DFT results

| Formula | Symmetry | System | lab value | Functional | Remark | Result |
|---|---|---|---|---|---|---|
| tungsten disulfide | P63/mmc | - | WS2 (single layer, P63/mmc): hole mass = 0.39 m_e (monolayer, film, 300 K, parabolic fit of ARPES bands) | PBE | - | hole effective mass (harmonic mean over directions) 0.621 m_0 |
| Rb2Au2IBr5 | P1 | - | - | PBEsol | - | hole effective mass (harmonic mean over directions) 0.224 m_0; GH 4.95 GPa; E_Hill 13.35 GPa; highest zone-center phonon frequency of the computed cell 235.5 cm-1; excess enthalpy over a mechanical mixture of C2/m RbAuI3 and C2/m RbAuBr3 -1.116 meV atom⁻¹; polycrystalline Poisson's ratio ν (Hill average) 0.349 |
| V4MoWO16 | C2 | - | - | r²SCAN | - | hole effective mass (harmonic mean over directions) 1.886 m_0; excess enthalpy over a mechanical mixture of Cmm2 V2WO8 and Cmm2 V2MoO8 1.455 meV atom⁻¹ |
| 3R-molybdenum disulfide | R3m | - | MoS2 (2H, P63/mmc): hole mass = 0.8 m_e (in the basal plane, 20 K, ARPES) | LDA (VWN) | - | hole effective mass (harmonic mean over directions) 0.675 m_0 |
| 1T-tin disulfide | - | isolated sheet, 3 layers | - | r2SCAN+D3(BJ) | - | hole effective mass (harmonic mean over directions) 0.660 m_0 |
| MoTeSe | - | isolated sheet | - | r²SCAN | - | hole effective mass (harmonic mean over directions) 0.613 m_0 |
| GeHfSn4N8 | Pm | - | - | PBE | doubtful | hole effective mass (harmonic mean over directions) 1.677 m_0 |
| Bi2Sb2SeTe5 | Pm | isolated sheet, 1 layer | - | vdW-DF-cx | - | hole effective mass (harmonic mean over directions) 0.249 m_0 |
| Zn3CdCl8 | R-3m | - | - | GLLB-SC | doubtful | hole effective mass (harmonic mean over directions) 1.619 m_0 |
| Ge2SeTe | P21/m | isolated sheet, 1 layer | - | rev-vdW-DF2 | - | hole effective mass (harmonic mean over directions) 0.119 m_0 |
| brizziite (sodium antimonate) | - | - | - | PBE | doubtful | hole effective mass (harmonic mean over directions) 4.478 m_0 |
| Cd2HgZnTe4 | C2 | - | - | PBEsol+D3(BJ) | - | hole effective mass (harmonic mean over directions) 0.128 m_0 |
| InAlO3 | R-3c | - | - | PBE | doubtful | hole effective mass (harmonic mean over directions) 3.049 m_0 |
| ZnCdRh4O8 | F-43m | - | - | PBEsol | doubtful | hole effective mass (harmonic mean over directions) 2.106 m_0 |
| Ga10P8SbAs | Pm | - | - | RPBE | - | hole effective mass (harmonic mean over directions) 0.206 m_0 |
| Mg2Cd2SeS3 | Cm | - | - | PBE+D3(BJ) | - | hole effective mass (harmonic mean over directions) 0.603 m_0 |